Computed values

Experimentally, SrCd2Sb2 (P-3m1) has a = 4.709, c = 7.822 Å (diffraction).
Task: estimate the SCAN result for strontium cadmium antimonide (SrCd2Sb2) [P-3m1, No. 164].
Answer: lattice constant a 4.713 Å and lattice constant c 7.812 Å

Measurements on SrO (Fm-3m) find a = 5.16 Å (powder, X-ray diffraction).
Q: What does vdW-DF3-opt2 give for rock-salt SrO [Fm-3m]?
A: The lattice constant a is 5.147 Å.

Q: What does BLYP give for infinite-layer LaNiO2?
A: The bulk modulus is 134 GPa.

Q: What does revPBE+D3 give for Ba4Cu3Ge20 clathrate?
A: The formation energy is -0.29 eV per atom.